[GGA-PBEsol] monoclinic FeCo₂Ni₃ (C2/m), at 10 GPa: a = 7.788 Å, cell length b = 3.399 Å, length of lattice vector c = 4.883 Å, theoretical density = 9.557 g/cm³, mean distance to the closest neighbouring atom = 2.398 Å, shortest bond length from Ni to its first coordination sphere = 2.402 Å
[GGA-PBEsol] ZrMoN2 (P-6m2), +0.5% biaxial strain in the (0001) plane: a = 2.994 Å, length of lattice vector c = 5.550 Å, theoretical density = 8.296 g/cm³, mean distance to the closest neighbouring atom = 2.182 Å, shortest bond length from Zr to its first coordination sphere = 2.290 Å, largest Zr–ligand distance in the first coordination shell = 2.290 Å
[GGA-PBE] tetragonal Ba₂ZrNbO₆ (P4/mmm): a = 4.170 Å, length of lattice vector c = 8.359 Å, theoretical density = 6.338 g/cm³, mean distance to the closest neighbouring atom = 2.243 Å, shortest bond length from O to its first coordination sphere = 2.041 Å, largest O–ligand distance in the first coordination shell = 2.138 Å
[PBE+U] triclinic Fe₄GeO₈ (P1̄): a = 3.070 Å, cell length b = 6.494 Å, length of lattice vector c = 8.067 Å
[GGA-PBEsol] hexagonal YbC₆ (P6₃/mmc), -1.5% biaxial strain in the (0001) plane: a = 4.259 Å, length of lattice vector c = 8.837 Å, theoretical density = 5.864 g/cm³, mean distance to the closest neighbouring atom = 1.592 Å, shortest bond length from Yb to its first coordination sphere = 2.626 Å, largest Yb–ligand distance in the first coordination shell = 2.626 Å [experiment: unstrained YbC6 (P63/mmc): a = 4.32, c = 9.207 Å (powder X-ray diffraction)]
[PBE+D3(BJ)] 1T-HfSe₂, -2% biaxial strain in the (0001) plane: a = 3.641 Å, length of lattice vector c = 6.110 Å, theoretical density = 7.962 g/cm³, mean distance to the closest neighbouring atom = 2.654 Å, shortest bond length from Se to its first coordination sphere = 2.654 Å, largest Se–ligand distance in the first coordination shell = 2.654 Å [experiment: unstrained HfSe2 (CdI2 type, P-3m1): a = 3.748 Å; unstrained HfSe2 (P-3m1): density = 7.46 g/cm³]
[GGA-PBEsol] trigonal ordered W₀.₅Mo₀.₅N (P3m1): a = 2.833 Å, length of lattice vector c = 11.41 Å, theoretical density = 12.89 g/cm³, mean distance to the closest neighbouring atom = 2.145 Å, shortest bond length from W to its first coordination sphere = 2.120 Å, largest W–ligand distance in the first coordination shell = 2.229 Å
[GGA-PBEsol] orthorhombic Ti₃MoSi₃Ge (Pmm2), -2.4% biaxial strain in the (001) plane: a = 3.415 Å, cell length b = 4.316 Å, length of lattice vector c = 7.725 Å, theoretical density = 5.782 g/cm³, mean distance to the closest neighbouring atom = 2.565 Å, shortest bond length from Ge to its first coordination sphere = 2.611 Å
[DFT-LDA] cubic RbF (Fm3̄m): a = 5.467 Å, theoretical density = 4.245 g/cm³, mean distance to the closest neighbouring atom = 2.734 Å, shortest bond length from F to its first coordination sphere = 2.734 Å, largest F–ligand distance in the first coordination shell = 2.734 Å [experiment: a = 5.64 Å (cF8), density = 3.74 g/cm³ (rock-salt)]
[GGA-PBEsol] AlSb, +2% biaxial strain in the (111) plane: a = 6.229 Å, theoretical density = 4.091 g/cm³, mean distance to the closest neighbouring atom = 2.674 Å, shortest bond length from Sb to its first coordination sphere = 2.674 Å, largest Sb–ligand distance in the first coordination shell = 2.705 Å, strain along the (111) plane normal = -1.101 % [experiment: unstrained AlSb (zincblende, F-43m): a = 6.11 Å, density = 4.22 g/cm³]
[GGA-PBEsol] trigonal ordered LiCl₀.₅Br₀.₅ (P3m1): a = 4.008 Å, length of lattice vector c = 6.403 Å, theoretical density = 2.409 g/cm³, mean distance to the closest neighbouring atom = 2.390 Å, shortest bond length from Cl to its first coordination sphere = 2.342 Å, largest Cl–ligand distance in the first coordination shell = 2.401 Å
[PBE+U] rhombohedral Mg₂CoZn₂O₅ (R3̄m): a = 3.037 Å, length of lattice vector c = 37.13 Å
[r²SCAN] cubic Sr₂HfPbO₆ (Fm3̄m): a = 8.331 Å, theoretical density = 7.547 g/cm³, mean distance to the closest neighbouring atom = 2.230 Å, shortest bond length from O to its first coordination sphere = 2.040 Å, largest O–ligand distance in the first coordination shell = 2.125 Å
[GGA-PBEsol] Ta3Nb2C5 (C2/m): a = 10.43 Å, cell length b = 3.141 Å, length of lattice vector c = 7.702 Å, theoretical density = 11.93 g/cm³, mean distance to the closest neighbouring atom = 2.214 Å, conventional unit-cell parameter β = 119.5 deg
[GGA-PBE] orthorhombic KBiHf₂O₆ (Amm2), +2.4% biaxial strain in the (001) plane: a = 8.502 Å, cell length b = 5.952 Å, length of lattice vector c = 5.854 Å, theoretical density = 7.860 g/cm³, mean distance to the closest neighbouring atom = 2.160 Å, shortest bond length from Bi to its first coordination sphere = 2.160 Å
[r²SCAN] Ag3PO4 (P-43n): a = 6.016 Å, theoretical density = 6.383 g/cm³, mean distance to the closest neighbouring atom = 1.859 Å [experiment: a = 6.026 Å (diffraction), density = 6.37 g/cm³]